Formula	Space group	Case	measured	Method	Remark	Calculated band gap [eV]
SnTiO4	Cmmm	-	-	DFT-PBE	-	1.61
Cs2Ag2TiTe4	P42/mcm	-	-	DFT-HSE06	-	1.60
MnGaGe	P4/nmm	(100) surface, 9.9 Å film	-	DFT-PBEsol	-	0.00
CsRbPtI6	F-43m	-	-	DFT-r2SCAN	-	0.67
AlGa7As4Sb4	Pm	-	-	DFT-PBEsol	-	0.00
Hf2SiGeO8	P-1	-	-	PBE0	-	5.12
rock-salt SnSe	Fm-3m	(110) surface, 18.9 Å film	bulk SnSe (Pnma): band gap = 0.85 eV (300 K, infrared absorption edge)	HSE03	doubtful: the step to a band edge, which was taken from another method's bands, may not hold here	0.00
ZnSnO3 (100) surface	C2/m	12.6 Å film	bulk ZnSnO3 (R-3): band gap = 3.7 eV (powder, optical absorption)	PBE+D3	-	0.48
PbSnO2	P4/nmm	two-dimensional (2D) nanosheet, 2 layers	-	HSE06@PBE	-	2.44
mixed-valence perovskite CsAuI3	-	-	band gap = 1.31 eV (mixed-valence double perovskite, direct)	HSE06@PBE	-	1.11
Mg2Bi (010) surface	Amm2	5.3 Å film	-	DFT-r2SCAN	-	0.00
3R-MoSe2	-	two-dimensional (2D) nanosheet, 1 layer	MoSe2 (R3m): optical gap = 1.54 eV (nanostructure, 1 layer, photoluminescence)	HSE06@PBE	-	2.10
In3Ga2AlP6 (100) surface	C2	6.0 Å film	-	DFT-r2SCAN	-	1.00
wurtzite CdSe	P63mc	(11-20) surface, 6.5 Å film	bulk CdSe (hexagonal, P63mc): band gap = 1.74 eV	DFT-PBEsol	-	1.77
YCl3	C2/m	two-dimensional (2D) nanosheet, 1 layer	-	HSE06@PBE	-	6.60
CsGaSe3	P21/c	-	band gap = 2.17 eV (monoclinic, one-dimensional chains with diselenide units, powder, UV/vis diffuse reflectance)	vdW-DF-cx	-	1.73
GeSi3C3Sn	Cm	-	-	DFT-HSE06	-	0.50
Ga3TeS2	-	two-dimensional (2D) nanosheet	-	DFT-HSE06	-	2.53
TlSbTe2 (11-20) surface	R-3m	11.2 Å film	-	DFT-r2SCAN	-	0.18
Rb2PdC2	P-3m1	-	optical gap = 2.77 eV (at the absorption edge's inflection point, at an unstated temperature, by diffuse reflectance, on a powder)	AM05	-	1.56
beta-Sn3N4	-	-	Sn3N4 (Fd-3m): band gap = 1.6 eV (powder, soft X-ray absorption and emission spectroscopy)	DFT-PBEsol	-	0.15
CaCdSbI	Pmm2	-	-	PBE0@PBE	-	2.35
Sc3InSi4O14	C2	-	-	HSEsol	-	5.84
MoSeS	-	sheet	-	WC	-	1.76
Sn3SSe2	P-3m1	(10-10) surface, 7.2 Å film	-	DFT-HSE06	-	1.14
TiRuIrAl	P4mm	-	-	DFT-PBEsol	-	0.00
SnSSe	P21/m	two-dimensional (2D) nanosheet, 1 layer	SnSSe (alloy, P-3m1): band gap = 1.59 eV (nanostructure, diffuse reflectance)	HSE06+D3(BJ)	-	1.65
In2SeS	P63mc	two-dimensional (2D) nanosheet, 1 layer	-	HSE06@PBE	-	2.46
cubic InN (110) surface	-	8.9 Å film	bulk InN (zincblende, F-43m): band gap = 0.61 eV (direct)	TPSS	-	0.47
NbWSi4 (100) surface	C2/m	16.1 Å film	-	rev-vdW-DF2	-	0.00
gamma-Ge3N4	Fd-3m	-	-	r²SCAN+D3(BJ)-ATM	-	2.71
AlGa3N4	P-43m	-	AlGa3N4 (alloy, P63mc): band gap = 3.95 eV (film, 106 nm, 300 K, spectroscopic ellipsometry)	HSE06@PBE	-	3.65